Calculated properties

Compound, Symmetry, System, Method, Result, experiment
trigonal NiAsO₄, P3₁21, -, r2SCAN+U, density 3.99 g/cm³; energy above competing phases 190 meV/atom, -
K3Fe4S6, Fmm2, -, r2SCAN meta-GGA, density 3.00 g/cm³; energy above competing phases 40 meV/atom; cohesive energy 3.93 eV/atom, -
La2RuSbSe, P4/nmm, -, DFT (PBE), magnetic moment 0.0 μB per atom, -
tetragonal Ra₂TeF₂, I4/mmm, -, r2SCANh, volume 29 Å³ per atom, -
Mg2V3N5, P-1, -, r2SCAN meta-GGA, magnetic moment 0.0 μB per atom, -
tetragonal LiB, P4̄2m, -, r2SCAN meta-GGA, volume 10 Å³ per atom, -
rhombohedral NiCrO₃, R3c, -, the learned potential PET-OMATPES, "height above the crystal of the lowest other structure found, in a learned potential at its own relaxed structures 51 meV per atom", -
RbFeF4, Pbcn, -, r2SCAN+U, volume 15 Å³ per atom, RbFeF4 (Pbcm): volume 15.30 Å³/atom (diffraction)
cubic Mn₂CoGa, F4̄3m, transition: Curie, "PBE linear response, mean field", mean-field Curie temperature by linear response 1161 K, -
rhombohedral TlPrTe₂, R3̄m, -, r2SCAN meta-GGA, formation energy -1.3 eV per atom, -
rhombohedral LiMoO₂, R3̄m, -, r2SCAN+U, density 5.53 g/cm³; energy above competing phases -39 meV/atom, -
tetragonal LaMnGe, P4/nmm, -, DFT (PBE), formation energy -0.5 eV per atom, -